Computed values

As₂LaRu₂ (I4/mmm) was studied in DFT-PBE, where its near-Fermi-level density of states (DOS, window half-width ≈ 0.2 eV) equals 0.530 states/eV per atom.
Within r2SCAN+rVV10, AlBN₂ (Pmm2) is found to have a reciprocal of the direction-averaged inverse hole effective mass of 1.774 m0.
B1 lanthanum phosphide (+3% biaxial strain in the (001) plane, other dimensions held) was studied in DFT-PBEsol, where its mean nearest-neighbor separation equals 2.990 angstrom, its shortest La–neighbor distance in the first coordination shell equals 2.990 angstrom and its longest La–X distance (X = first-shell neighbor) equals 3.080 angstrom.
An ultrathin sheet of ordered GeTe₀.₇₅S₀.₂₅ (+0.8% biaxial strain in its plane) was studied in PET-OMat-S (machine-learned potential), where its strain energy Es equals 0.787 meV/atom and its average in-plane stress (tensile positive) equals 0.333 N/m.
In the lab, GeS0.5Se0.5 (alloy, Pnma) shows a band gap of 1.38 eV (polarised absorption and photoreflectance). Within PW91, ordered GeS₀.₅Se₀.₅ (P4/mmm) is found to have a calculated band gap of 0.0 eV.
In experiments on TiH2 (Fm-3m) at ambient pressure, the volume is 7.25 Å³/atom (diffraction). δ-titanium hydride (Fm3̄m) (at 6 GPa) was studied in DFT (LDA), where its mean atomic volume equals 7 Å3/atom.
An ultrathin sheet of aluminum phosphide was studied in rSCAN, where its calculated band gap equals 2.8 eV.
Within DFT (LDA), GeMg₂O₆Zr (R3) is found to have a mean atomic volume of 10 Å3/atom.